According to DD-r2SCANH, K2LiScI2Br4 [I4/m] (-1.5% biaxial strain in the (110) plane) has a theoretical smallest direct gap of 5.391 eV. At the DD-r2SCANH+SOC level, β-HfMo2O8 [C2/c] (-2% biaxial strain in the (001) plane) shows a theoretical smallest direct gap of 5.392 eV. According to PBEsol, beryllium lithium vanadium oxide (BeLiVO4) [No. 82] (+2.25% biaxial strain in the (100) plane, other dimensions held) has a theoretical smallest direct gap of 3.619 eV. According to r²SCAN, barium platinum selenide (Ba2PtSe) [No. 123] has a theoretical smallest direct gap of 1.613 eV. According to LDA, Hf3ZrSe8 [P-3m1] (at 1 GPa) has a theoretical smallest direct gap of 0.923 eV. At the HSE06 level, pyrite-type SnO2 [No. 205] (+0.75% shear strain between [110] and [001]) shows a theoretical smallest direct gap of 2.763 eV, an energy relative to the unstrained cell of 0.243 meV/atom and a shear stress of 0.946 GPa. Measurements on unstrained SnO2 (rutile, P42/mnm) find a band gap of 3.5 eV. According to HSE06, beryllium oxide (BeO) [No. 216] (+3% biaxial strain in the (001) plane) has a theoretical smallest direct gap of 8.958 eV. In experiments on unstrained BeO (wurtzite, P63mc), the band gap is 10.63 eV (77 K, direct). At the WC level, indium aluminum nitride (InAlN2) [No. 156] shows a theoretical smallest direct gap of 0.936 eV. As measured, Al0.5In0.5N (alloy, wurtzite, P63mc) has an optical gap of 2.56 eV (film, sputtered on sapphire, degenerate n-type 10^20-10^21 cm-3, Burstein-Moss shifted). At the PBEsol0 level, intermetallic TaRhPb [No. 216] shows a theoretical smallest direct gap of 2.800 eV. At the r²SCAN level, cadmium zinc telluride (Cd3Zn2Te5) [No. 160] shows a theoretical smallest direct gap of 1.202 eV. Measurements on Zn0.40Cd0.60Te (alloy, F-43m) find a band gap of 1.84 eV (film, 4.5 K, exciton photoluminescence plus binding energy). At the HSE06 level, silver mercury tin sulfide (Ag2HgSnS4) [No. 121] shows a theoretical smallest direct gap of 1.010 eV and a hole mass (harmonic mean over directions) of 0.323 m_e. When Ag2HgSnS4 (wurtzite-stannite, Pmn21) is measured, the band gap is 1.32 eV. According to PBE0, BeZn4Se2Te3 [Cm] has a theoretical smallest direct gap of 2.747 eV.